Relaxed structures from a DFT study of interstitial Fe in PbS (Fm-3m)

They can include metastable forms and reference structures, such as a clean host or a free molecule. Learned potentials proposed many of the starting structures, and made any amorphous part.

A periodic cell (FePb27S27, charge +2, atomic moments summing to 3.7 μB), relaxed in r2SCAN+rVV10:
55
Lattice="8.9129 0 -8.9129 0 8.9129 -8.9129 8.9129 8.9129 0" pbc="T T T"
S 8.928 8.903 -14.818
S 11.967 12.039 -14.758
S 14.746 14.619 -14.706
Fe 13.216 13.265 -13.259
S 9.001 5.928 -11.863
Pb 8.864 8.892 -11.912
S 8.857 11.877 -11.855
Pb 17.81 11.871 -11.884
S 14.78 12.075 -11.938
S 11.987 14.747 -11.94
S 11.904 8.774 -11.848
S 5.966 9.048 -11.841
Pb 6.148 6.17 -11.708
Pb 11.63 11.558 -11.637
S 11.908 5.927 -8.974
S 5.95 11.889 -8.964
S 8.928 2.975 -8.892
Pb 8.884 5.92 -8.911
Pb 14.842 5.941 -8.914
S 2.998 8.908 -8.886
Pb 5.898 8.907 -8.919
S 8.936 8.901 -8.878
Pb 11.848 8.869 -8.915
S 14.877 8.909 -8.873
Pb 17.793 8.905 -8.934
Pb 8.873 11.869 -8.916
Pb 14.84 11.862 -8.91
S 8.936 14.847 -8.889
Pb 11.851 14.844 -8.91
S 5.96 5.931 -8.823
S 11.893 11.88 -8.834
Pb 11.694 6.169 -6.157
Pb 6.134 11.698 -6.14
S 5.982 2.851 -5.956
Pb 8.861 2.94 -5.968
S 2.917 6.018 -5.965
Pb 2.925 8.874 -5.984
Pb 8.863 8.886 -5.957
Pb 14.823 8.886 -5.965
Pb 8.877 14.845 -5.968
Pb 2.954 2.99 -5.937
Pb 5.904 5.911 -5.94
S 8.85 5.923 -5.913
S 5.953 8.775 -5.901
S 11.9 9.044 -5.916
S 8.993 11.882 -5.914
Pb 5.902 2.988 -2.989
Pb 2.967 5.887 -3.007
Pb 8.885 5.94 -2.971
Pb 5.927 8.905 -2.983
Pb 11.844 8.898 -2.987
S 2.944 2.899 -2.922
S 5.995 6.037 -2.885
S 8.941 8.904 -2.94
Pb 2.931 2.947 -0.045

A periodic cell (FePb27S27, charge +4), relaxed in r2SCAN+rVV10 with forces of up to 0.12 eV/Å left:
55
Lattice="8.9129 0 -8.9129 0 8.9129 -8.9129 8.9129 8.9129 0" pbc="T T T"
Pb 14.887 14.882 -17.801
Pb 17.805 14.884 -14.894
Pb 14.857 17.782 -14.873
S 8.927 8.92 -14.838
S 12.04 12.099 -14.658
S 14.426 14.432 -14.44
Fe 13.132 13.191 -13.155
S 14.642 12.137 -12.041
S 12.069 14.673 -12.049
S 9.061 5.952 -11.891
S 11.918 8.828 -11.884
Pb 8.899 8.894 -11.89
Pb 14.876 8.921 -11.858
S 5.968 9.08 -11.88
Pb 5.948 11.876 -11.877
S 8.855 11.906 -11.858
Pb 8.914 14.867 -11.852
Pb 6.207 6.187 -11.667
Pb 11.573 11.541 -11.589
S 11.934 5.947 -9.054
S 5.946 11.903 -9.01
S 8.925 2.974 -8.9
Pb 8.881 5.922 -8.89
S 3 8.929 -8.924
Pb 5.923 8.886 -8.896
S 8.926 8.901 -8.899
Pb 11.872 8.888 -8.921
S 14.861 8.93 -8.906
Pb 14.87 11.829 -8.886
Pb 8.882 11.863 -8.894
S 11.884 11.899 -8.865
S 8.964 14.833 -8.931
Pb 11.846 14.861 -8.917
S 5.959 5.928 -8.768
Pb 11.65 6.183 -6.212
Pb 6.141 11.626 -6.155
S 2.755 6.078 -6.064
S 6.029 2.737 -6.036
Pb 8.868 2.911 -5.962
Pb 5.934 5.904 -5.953
Pb 2.925 8.908 -5.982
Pb 11.854 11.875 -5.966
S 8.755 5.914 -5.921
S 5.933 8.712 -5.913
Pb 8.871 8.878 -5.938
S 11.905 9.065 -5.944
S 9.006 11.893 -5.927
Pb 0.031 2.942 -2.953
Pb 2.98 5.934 -3.002
S 8.956 8.933 -2.975
Pb 11.882 8.918 -2.986
S 2.898 2.879 -2.913
S 6.079 6.104 -2.752
Pb 2.939 2.937 -0.052
Pb 0.006 0.008 -0.013

A periodic cell (FePb27S27, charge +4, atomic moments summing to 3.7 μB), relaxed in r2SCAN+rVV10 with forces of up to 0.15 eV/Å left:
55
Lattice="8.9129 0 -8.9129 0 8.9129 -8.9129 8.9129 8.9129 0" pbc="T T T"
S 8.904 8.903 -14.848
S 12.019 12.079 -14.719
S 14.692 14.72 -14.694
Fe 13.366 13.34 -13.362
S 14.724 12.079 -12.009
S 12.035 14.718 -12.034
S 9.006 5.942 -11.893
S 11.903 8.786 -11.885
Pb 8.924 8.918 -11.892
S 5.952 9.007 -11.875
S 8.843 11.92 -11.88
Pb 6.199 6.201 -11.632
Pb 11.63 11.589 -11.642
S 11.912 5.939 -9.007
S 5.946 11.92 -8.98
Pb 5.957 2.934 -8.877
S 8.92 2.993 -8.91
Pb 8.914 5.944 -8.912
S 2.981 8.905 -8.917
Pb 5.94 8.918 -8.911
S 8.917 8.894 -8.911
Pb 11.885 8.912 -8.924
S 14.854 8.909 -8.897
Pb 17.821 8.915 -8.916
Pb 8.911 11.877 -8.913
S 8.924 14.844 -8.911
Pb 11.868 14.861 -8.908
S 5.939 5.942 -8.821
S 11.894 11.914 -8.848
Pb 11.626 6.199 -6.203
Pb 6.184 11.598 -6.193
Pb 5.943 0.014 -5.951
S 5.986 2.923 -5.982
Pb 8.867 2.931 -5.964
Pb 0.01 5.954 -5.963
S 2.912 6.01 -5.996
Pb 2.942 8.891 -5.963
Pb 5.925 5.913 -5.934
S 8.814 5.938 -5.921
S 5.938 8.789 -5.925
Pb 8.909 8.912 -5.943
S 11.89 9.003 -5.941
S 8.979 11.916 -5.936
Pb 11.881 11.869 -5.949
Pb 2.963 0.011 -2.975
Pb 0.035 2.934 -2.959
Pb 5.939 2.967 -2.979
Pb 2.985 5.92 -2.989
Pb 8.9 5.951 -2.965
Pb 5.953 8.898 -2.955
S 8.924 8.907 -2.972
S 2.928 2.923 -2.926
S 5.999 6.014 -2.915
Pb 2.946 2.932 -0.046
Pb 5.951 5.954 -0.019

A periodic cell (FePb27S27, atomic moments summing to 2.5 μB), relaxed in r2SCAN+rVV10:
55
Lattice="8.9129 0 -8.9129 0 8.9129 -8.9129 8.9129 8.9129 0" pbc="T T T"
Pb 14.875 14.856 -17.799
S 8.903 8.911 -14.854
S 11.981 12.035 -14.761
S 14.767 14.725 -14.837
Fe 13.586 13.487 -13.131
S 9.011 5.943 -11.954
S 14.791 11.885 -11.955
S 11.904 14.733 -11.972
S 11.871 8.788 -11.891
Pb 8.942 8.933 -11.894
S 5.924 8.991 -11.885
S 8.803 11.875 -11.906
Pb 8.942 14.852 -11.868
Pb 11.887 17.809 -11.896
Pb 11.719 11.736 -11.795
Pb 6.261 6.215 -11.578
S 11.836 5.912 -9.012
S 5.92 11.888 -9.034
S 8.86 14.878 -8.962
Pb 5.931 2.977 -8.901
S 8.898 2.998 -8.931
Pb 11.866 2.963 -8.919
Pb 2.978 5.932 -8.894
Pb 8.959 5.949 -8.876
S 2.968 8.9 -8.922
Pb 5.924 8.941 -8.887
Pb 11.881 8.904 -8.913
S 14.844 8.926 -8.921
Pb 17.813 8.918 -8.918
S 8.906 8.952 -8.919
Pb 8.914 11.893 -8.909
S 11.868 11.851 -8.853
S 5.868 5.957 -8.83
Pb 11.784 6.025 -6.052
Pb 6.028 11.749 -6.109
S 5.995 2.862 -6.017
Pb 8.917 2.968 -5.958
S 8.822 5.929 -5.985
S 2.894 6.031 -6.019
Pb 2.954 8.901 -5.957
S 8.981 11.868 -5.957
Pb 2.974 2.987 -5.939
Pb 0.009 5.938 -5.936
Pb 5.942 5.911 -5.891
S 5.927 8.795 -5.942
Pb 8.91 8.911 -5.946
Pb 14.843 8.9 -5.947
S 11.872 9.026 -5.944
Pb 0.018 2.975 -2.982
Pb 5.931 3.012 -2.986
Pb 3.029 5.901 -2.971
S 5.963 5.959 -2.962
Pb 5.942 8.903 -2.976
S 8.899 8.914 -2.983
S 2.901 2.856 -2.924

A periodic cell (FePb27S27, charge +1, atomic moments summing to 3 μB), relaxed in r2SCAN+rVV10:
55
Lattice="8.9129 0 -8.9129 0 8.9129 -8.9129 8.9129 8.9129 0" pbc="T T T"
S 8.947 8.894 -14.817
S 11.988 12.005 -14.757
S 14.778 14.669 -14.725
Fe 13.117 13.375 -13.12
S 9.043 5.93 -11.874
S 11.928 8.795 -11.851
Pb 8.855 8.881 -11.922
S 5.986 9.043 -11.854
Pb 17.772 11.868 -11.914
S 14.809 12.031 -11.945
S 11.939 14.855 -11.88
Pb 6.108 6.09 -11.771
S 8.845 11.879 -11.846
Pb 11.611 11.578 -11.639
S 11.926 5.935 -8.992
S 5.963 11.871 -8.976
S 8.929 2.967 -8.889
Pb 8.885 5.917 -8.925
S 3.006 8.906 -8.885
Pb 5.902 8.901 -8.931
S 8.948 8.901 -8.876
Pb 11.851 8.86 -8.921
S 14.891 8.897 -8.883
Pb 8.852 11.864 -8.901
Pb 14.833 11.866 -8.941
S 8.944 14.841 -8.893
Pb 11.852 14.833 -8.896
S 5.975 5.918 -8.803
S 11.903 11.874 -8.838
Pb 11.733 6.092 -6.138
Pb 6.013 11.77 -6.053
S 6.02 2.849 -5.986
Pb 8.889 2.942 -5.97
S 2.915 6.021 -5.974
Pb 2.934 8.893 -5.98
Pb 8.85 8.885 -5.975
Pb 14.819 8.893 -5.976
Pb 8.867 14.83 -5.969
Pb 5.897 5.89 -5.937
S 8.842 5.92 -5.925
S 5.972 8.767 -5.911
S 11.918 9.019 -5.92
S 8.998 11.873 -5.916
Pb 11.859 11.896 -5.941
Pb 5.887 2.992 -3.003
Pb 2.98 5.874 -3.015
Pb 8.868 5.926 -2.98
Pb 5.913 8.912 -3.004
Pb 11.839 8.923 -3
S 2.941 2.92 -2.912
S 6.025 6.048 -2.87
S 8.955 8.902 -2.938
Pb 2.951 2.949 -0.001
Pb 5.929 5.934 -0.005
Pb 8.874 8.89 -0.03

A periodic cell (FePb27S27, charge +3, atomic moments summing to 4.4 μB), relaxed in r2SCAN+rVV10 with forces of up to 0.17 eV/Å left:
55
Lattice="8.9129 0 -8.9129 0 8.9129 -8.9129 8.9129 8.9129 0" pbc="T T T"
S 8.912 8.904 -14.814
S 12.03 12.065 -14.689
S 14.707 14.682 -14.683
Fe 13.369 13.348 -13.344
S 14.719 12.072 -11.995
S 12.034 14.684 -12.002
S 8.999 5.931 -11.868
S 11.905 8.777 -11.862
Pb 8.889 8.899 -11.898
S 8.832 11.889 -11.861
S 5.96 9.037 -11.844
Pb 6.19 6.21 -11.615
Pb 11.614 11.595 -11.637
S 11.907 5.929 -8.984
S 5.946 11.888 -8.968
S 8.915 2.967 -8.892
Pb 8.889 5.923 -8.912
S 2.993 8.904 -8.893
Pb 5.904 8.897 -8.915
S 8.928 8.899 -8.881
Pb 11.852 8.886 -8.932
S 14.862 8.912 -8.868
Pb 17.793 8.897 -8.923
Pb 8.891 11.878 -8.914
Pb 14.844 11.857 -8.883
S 8.927 14.839 -8.883
Pb 11.845 14.84 -8.903
S 5.942 5.93 -8.807
S 11.895 11.889 -8.83
Pb 11.616 6.184 -6.188
Pb 6.168 11.594 -6.19
S 5.991 2.87 -5.975
Pb 8.854 2.934 -5.963
S 2.891 6.024 -5.997
Pb 2.915 8.864 -5.976
Pb 8.874 8.886 -5.954
Pb 14.823 8.892 -5.959
Pb 8.904 14.845 -5.962
Pb 5.903 5.897 -5.936
S 8.816 5.929 -5.902
S 5.943 8.78 -5.9
S 11.889 9.021 -5.917
S 8.976 11.888 -5.912
Pb 11.857 11.881 -5.949
Pb 5.912 2.981 -2.981
Pb 2.958 5.897 -2.99
Pb 8.881 5.942 -2.954
Pb 5.923 8.884 -2.969
Pb 11.843 8.892 -2.982
Pb 8.922 11.856 -2.96
S 2.913 2.868 -2.903
S 6.013 6.037 -2.882
S 8.935 8.911 -2.946
Pb 2.925 2.932 -0.038
Pb 5.94 5.941 -0.011

A periodic cell (FePb27S27, charge +2, atomic moments summing to 3.7 μB), relaxed in r2SCAN+rVV10:
55
Lattice="8.9129 0 -8.9129 0 8.9129 -8.9129 8.9129 8.9129 0" pbc="T T T"
Pb 14.585 12.092 -15.157
S 8.991 8.832 -14.92
S 11.817 11.892 -14.865
S 14.872 14.969 -14.872
S 8.954 6.072 -11.871
Pb 8.899 8.946 -11.927
S 11.827 8.938 -11.894
S 14.927 11.817 -11.95
Pb 11.863 11.902 -11.903
S 8.971 12.003 -11.858
S 11.921 14.863 -11.89
Pb 14.845 14.865 -11.932
Pb 14.704 8.693 -11.782
S 5.895 8.868 -11.832
Pb 9.206 3.201 -11.627
Pb 5.921 8.901 -8.968
S 8.933 8.934 -8.995
Pb 11.873 8.928 -8.954
S 5.968 11.9 -9.01
Pb 8.928 11.902 -8.961
Pb 11.876 14.866 -8.955
S 11.913 5.949 -8.915
S 5.982 5.953 -8.926
Pb 8.897 5.981 -8.94
S 2.998 8.94 -8.922
S 14.888 8.941 -8.861
S 11.909 11.897 -8.925
Pb 14.839 11.9 -8.921
S 8.938 14.86 -8.909
S 8.939 2.98 -8.848
Pb 9.047 8.72 -6.124
S 5.917 3.086 -5.998
Pb 5.921 5.961 -5.996
Pb 11.862 5.962 -5.984
Pb 2.95 8.898 -5.992
Pb 14.847 8.932 -5.979
Pb 11.904 11.897 -5.988
Pb 8.902 14.852 -5.989
Pb 8.887 2.949 -5.946
S 8.929 5.815 -5.935
S 2.989 5.949 -5.937
S 11.966 8.934 -5.942
S 8.865 11.77 -5.888
S 6.096 9.124 -5.812
Fe 7.424 10.698 -4.444
S 8.8 9.131 -3.097
S 3.072 2.985 -2.975
Pb 5.974 2.953 -3.033
S 5.976 5.839 -2.982
Pb 2.971 5.982 -3.02
Pb 8.912 5.973 -3.009
Pb 11.885 8.909 -3.004
Pb 2.973 2.974 -0.022
Pb 5.933 5.967 -0.05
Pb 8.912 8.908 -0.036

A periodic cell (FePb27S27, charge +1, atomic moments summing to 2.9 μB), relaxed in r2SCAN+rVV10 with forces of up to 0.11 eV/Å left:
55
Lattice="8.9129 0 -8.9129 0 8.9129 -8.9129 8.9129 8.9129 0" pbc="T T T"
S 8.961 8.909 -14.8
S 11.936 11.643 -14.81
S 14.844 14.86 -14.804
Fe 13.023 15.695 -13.82
Pb 8.91 8.937 -11.884
Pb 14.848 8.932 -11.891
Pb 5.957 11.911 -11.866
Pb 11.888 11.878 -11.927
S 11.968 14.929 -11.95
Pb 6.062 5.946 -11.759
S 9.005 5.968 -11.826
S 6.022 8.967 -11.807
S 11.956 8.98 -11.828
S 8.982 11.905 -11.848
S 14.918 11.905 -11.823
S 12.005 5.97 -9.123
Pb 8.837 5.935 -8.987
Pb 11.884 8.902 -8.953
S 8.963 2.972 -8.868
S 3.024 8.913 -8.858
Pb 5.942 8.937 -8.912
S 8.973 8.899 -8.858
Pb 17.79 8.908 -8.937
S 5.982 11.902 -8.852
Pb 8.885 11.861 -8.937
S 11.924 11.888 -8.884
Pb 14.828 11.875 -8.942
Pb 11.84 14.817 -8.919
S 6.002 5.962 -8.823
S 14.91 8.945 -8.846
S 8.983 14.851 -8.849
Pb 11.387 5.431 -6.46
Pb 5.996 0.101 -5.972
Pb 8.817 2.888 -5.951
S 2.913 5.785 -6.027
Pb 5.875 5.948 -5.95
Pb 2.936 8.818 -5.978
Pb 11.838 11.815 -5.994
Pb 8.941 14.81 -5.995
S 5.97 3.019 -5.881
Pb 8.882 8.889 -5.941
S 5.997 8.961 -5.865
Pb 5.907 11.843 -5.939
S 8.952 11.886 -5.903
S 8.725 5.967 -5.812
S 11.961 8.682 -5.843
Pb 2.971 5.947 -3.055
S 3.035 3.028 -2.954
Pb 8.895 5.961 -2.985
Pb 8.884 11.879 -2.998
Pb 2.924 0.098 -2.911
S 6.034 5.984 -2.895
S 8.973 8.952 -2.912
Pb 2.963 2.886 -0.106
Pb 5.933 5.963 -0.043

A periodic cell (FePb27S27, charge +1, atomic moments summing to 2.9 μB), relaxed in r2SCAN+rVV10 with forces of up to 0.12 eV/Å left:
55
Lattice="8.9129 0 -8.9129 0 8.9129 -8.9129 8.9129 8.9129 0" pbc="T T T"
Pb 14.859 14.856 -17.792
S 8.926 8.932 -14.984
S 11.85 11.871 -14.925
S 14.804 14.77 -14.942
Pb 5.952 8.891 -14.814
S 8.895 5.875 -11.954
S 11.693 8.863 -11.961
S 8.864 11.816 -11.971
S 14.816 12.109 -11.995
S 11.901 14.827 -11.965
Pb 11.812 5.947 -11.911
Pb 5.955 6.022 -11.923
Pb 8.856 8.907 -11.901
Pb 5.925 11.866 -11.859
Pb 17.802 11.908 -11.917
Pb 11.836 11.956 -11.899
Pb 9.025 14.77 -11.872
S 5.809 9.008 -11.849
Pb 14.42 9.371 -11.46
S 8.847 2.953 -9
S 5.902 5.911 -9.033
S 11.841 5.933 -8.981
S 2.917 8.895 -8.98
S 8.87 8.895 -9.031
S 5.889 11.86 -8.986
S 11.821 11.869 -8.99
S 8.87 14.839 -8.961
Pb 5.948 3.007 -8.876
Pb 8.944 5.925 -8.94
Pb 5.947 8.925 -8.91
Pb 11.828 8.905 -8.856
Pb 8.922 11.909 -8.919
Pb 11.869 14.86 -8.933
S 14.81 8.843 -8.764
Pb 5.902 5.819 -6.112
Pb 9.011 8.972 -6.053
S 5.908 2.872 -6.019
Pb 8.948 2.976 -5.975
S 2.912 5.933 -6.016
Pb 11.89 5.917 -5.99
S 8.87 5.987 -6.018
Pb 2.971 8.906 -5.963
S 11.906 8.893 -6.004
S 8.881 11.928 -6.036
Pb 8.914 14.862 -5.971
S 5.994 8.795 -5.894
Pb 5.969 11.896 -5.937
Pb 11.879 11.889 -5.947
Fe 6.873 7.657 -4.019
S 8.734 8.824 -3.15
S 2.914 2.942 -3.046
S 5.866 5.959 -3.012
Pb 11.861 8.934 -2.988
Pb 2.982 2.973 -0.013
Pb 8.916 8.904 -0.022

A periodic cell (FePb27S27, atomic moments summing to 2.4 μB), relaxed in r2SCAN+rVV10:
55
Lattice="8.9129 0 -8.9129 0 8.9129 -8.9129 8.9129 8.9129 0" pbc="T T T"
Pb 14.933 14.856 -17.747
Pb 14.81 11.885 -14.883
S 8.968 8.902 -14.809
S 11.923 11.888 -14.826
S 14.923 14.877 -14.737
S 11.81 14.766 -11.962
S 11.888 8.812 -11.885
Pb 8.854 8.906 -11.875
Pb 17.717 11.837 -11.905
Pb 11.82 11.86 -11.947
Pb 14.758 14.873 -11.878
S 5.983 8.991 -11.836
S 8.948 11.893 -11.846
S 14.888 11.937 -11.824
S 8.685 5.99 -11.732
Fe 12.896 7.048 -10.874
S 12.007 5.997 -8.963
Pb 8.888 11.888 -8.956
Pb 11.89 14.867 -9.009
Pb 8.904 0.018 -8.905
Pb 5.938 2.997 -8.909
S 8.979 2.982 -8.87
Pb 8.896 5.971 -8.916
Pb 5.938 8.919 -8.919
S 14.921 8.938 -8.854
S 3.017 8.986 -8.881
S 8.963 8.956 -8.869
Pb 11.873 8.965 -8.85
S 6.006 11.887 -8.856
S 11.946 11.932 -8.889
S 6.05 5.954 -8.809
S 9.032 14.877 -8.846
S 3.125 5.982 -6.167
Pb 11.868 11.83 -6.056
Pb 5.946 0.021 -5.953
Pb 8.883 2.957 -5.967
Pb 11.843 5.936 -5.986
Pb 5.94 5.969 -5.961
Pb 2.982 8.905 -6.001
Pb 8.887 8.911 -5.97
Pb 8.838 14.848 -6.015
S 5.991 2.986 -5.879
S 8.987 5.928 -5.873
S 11.934 8.939 -5.882
S 5.994 8.957 -5.894
S 8.951 11.856 -5.908
Pb 2.431 5.516 -3.508
Pb 5.884 2.995 -2.978
Pb 8.871 5.935 -3.012
Pb 11.851 8.861 -3.01
Pb 6.006 8.964 -2.987
S 3.034 2.81 -2.916
S 5.894 5.999 -2.85
S 8.978 8.948 -2.923
Pb 2.967 2.995 -0.061

A periodic cell (FePb27S27, atomic moments summing to 2.5 μB), relaxed in r2SCAN+rVV10 with forces of up to 0.13 eV/Å left:
55
Lattice="8.9129 0 -8.9129 0 8.9129 -8.9129 8.9129 8.9129 0" pbc="T T T"
Pb 14.799 11.916 -14.897
S 8.973 8.903 -14.837
S 11.942 11.647 -14.814
S 14.731 14.967 -14.79
Fe 12.798 15.759 -13.699
Pb 6.032 5.95 -11.852
S 9.005 5.963 -11.869
Pb 8.894 8.941 -11.915
S 11.952 8.913 -11.868
Pb 11.872 11.826 -11.945
S 8.979 11.898 -11.876
S 14.918 11.899 -11.851
S 11.925 14.769 -11.913
S 6.027 8.957 -11.835
S 12.03 5.962 -9.112
Pb 8.822 5.933 -9.03
Pb 5.946 8.943 -8.956
Pb 11.879 8.875 -8.977
Pb 8.88 11.863 -8.99
Pb 14.816 11.892 -8.976
S 8.959 2.94 -8.903
S 6.018 5.984 -8.866
S 3.045 8.914 -8.9
S 8.978 8.876 -8.894
S 14.928 8.958 -8.888
S 5.995 11.909 -8.885
S 11.941 11.875 -8.899
S 8.984 14.825 -8.9
Pb 11.824 14.812 -8.928
Pb 11.317 5.434 -6.469
Pb 5.985 0.095 -6.019
Pb 8.782 2.903 -6.017
S 2.838 5.776 -6.007
Pb 5.839 5.952 -5.978
Pb 2.93 8.832 -6.015
Pb 8.871 8.901 -5.98
Pb 11.82 11.803 -6.019
Pb 8.836 14.823 -6.015
S 5.95 3.041 -5.911
S 8.661 5.958 -5.869
S 11.976 8.718 -5.907
S 6.001 9.001 -5.906
S 8.936 11.866 -5.925
S 3.039 2.994 -2.964
Pb 5.947 2.988 -3.006
Pb 2.956 5.927 -3.046
Pb 8.864 5.956 -3.025
Pb 5.936 8.927 -3.026
Pb 8.874 11.877 -3.035
Pb 2.942 0.112 -2.945
S 6.021 5.967 -2.918
S 8.982 8.934 -2.95
Pb 2.94 2.906 -0.125
Pb 8.89 8.908 -0.065
Pb 5.918 5.956 -0.049

A periodic cell (FePb27S27, charge +2, atomic moments summing to 3.6 μB), relaxed in r2SCAN+rVV10 with forces of up to 0.12 eV/Å left:
55
Lattice="8.9129 0 -8.9129 0 8.9129 -8.9129 8.9129 8.9129 0" pbc="T T T"
Pb 17.742 14.88 -14.937
S 8.963 8.917 -14.81
S 11.93 11.893 -14.834
S 14.908 14.884 -14.769
Pb 11.805 11.869 -11.963
S 11.774 14.711 -11.992
Pb 8.842 8.922 -11.891
Pb 17.71 11.823 -11.894
Pb 14.782 14.878 -11.885
Pb 11.854 17.76 -11.915
S 8.704 5.985 -11.779
S 11.934 8.716 -11.841
S 5.979 8.979 -11.809
S 8.939 11.897 -11.843
S 14.873 11.959 -11.814
Fe 12.919 6.971 -10.848
S 11.992 6.009 -9.042
Pb 11.883 14.874 -8.985
Pb 8.892 0.041 -8.901
Pb 5.958 2.981 -8.898
S 8.99 3 -8.879
Pb 8.886 5.967 -8.919
Pb 5.943 8.942 -8.913
S 8.984 8.947 -8.867
S 3.049 8.973 -8.884
Pb 8.884 11.888 -8.94
S 11.957 11.953 -8.9
S 9.003 14.883 -8.864
S 6.033 5.981 -8.826
S 14.939 8.949 -8.834
Pb 11.831 9.085 -8.789
S 6.019 11.916 -8.84
Pb 6.114 14.835 -8.742
S 3.08 5.978 -6.15
Pb 11.873 11.819 -6.06
Pb 5.955 0.041 -5.965
Pb 8.881 2.962 -5.975
Pb 11.816 5.91 -5.951
Pb 5.936 5.968 -5.97
Pb 2.964 8.921 -6.016
Pb 8.885 8.932 -5.971
Pb 5.914 11.887 -5.973
S 5.982 3.002 -5.868
S 8.965 5.955 -5.893
S 5.993 8.948 -5.875
S 11.931 8.912 -5.904
S 8.973 11.912 -5.887
Pb 2.438 5.431 -3.502
Pb 5.897 2.953 -2.976
Pb 8.903 5.912 -3.039
Pb 6.068 9.087 -3.026
S 3.019 2.743 -2.933
S 5.812 6.015 -2.868
S 8.956 8.917 -2.929
Pb 2.967 2.949 -0.049

A periodic cell (FePb27S27, charge +1, atomic moments summing to 2.9 μB), relaxed in r2SCAN+rVV10 with forces of up to 0.10 eV/Å left:
55
Lattice="8.9129 0 -8.9129 0 8.9129 -8.9129 8.9129 8.9129 0" pbc="T T T"
S 8.976 8.894 -14.798
S 11.936 11.892 -14.822
S 14.933 14.876 -14.762
Pb 11.812 11.9 -11.955
S 11.775 14.755 -11.991
S 11.903 8.815 -11.887
Pb 8.828 8.919 -11.874
Pb 17.709 11.837 -11.907
Pb 14.762 14.88 -11.882
S 5.976 8.976 -11.81
S 8.953 11.897 -11.837
S 14.877 11.942 -11.807
S 8.667 5.986 -11.749
Fe 12.809 7.022 -10.935
S 12.022 5.995 -9.019
Pb 11.885 14.876 -9.004
Pb 8.918 0.03 -8.904
Pb 5.949 2.994 -8.909
S 8.997 2.988 -8.873
Pb 8.893 5.966 -8.92
Pb 5.938 8.929 -8.922
S 8.98 8.936 -8.857
S 3.049 8.97 -8.888
Pb 8.886 11.875 -8.937
S 11.966 11.94 -8.896
S 6.044 5.977 -8.815
S 14.943 8.946 -8.83
Pb 11.86 9.004 -8.831
S 6.026 11.901 -8.833
Pb 6.058 14.835 -8.803
S 9.013 14.874 -8.84
S 3.115 5.981 -6.179
Pb 11.862 11.837 -6.059
Pb 8.879 2.951 -5.976
Pb 11.842 5.929 -5.97
Pb 5.937 5.964 -5.957
Pb 2.978 8.914 -6.029
Pb 8.884 8.938 -5.974
Pb 5.918 11.876 -5.969
Pb 8.836 14.849 -6.021
Pb 5.954 0.031 -5.938
S 5.986 2.989 -5.864
S 8.991 5.943 -5.869
S 6.004 8.937 -5.88
S 11.948 8.916 -5.893
S 8.97 11.884 -5.892
Pb 2.404 5.476 -3.527
Pb 5.886 2.984 -2.966
Pb 8.874 5.933 -3.009
Pb 11.857 8.858 -3.003
Pb 6.031 9.005 -2.998
S 3.038 2.784 -2.914
S 8.971 8.922 -2.917
S 5.828 6.01 -2.84
Pb 2.978 2.971 -0.06
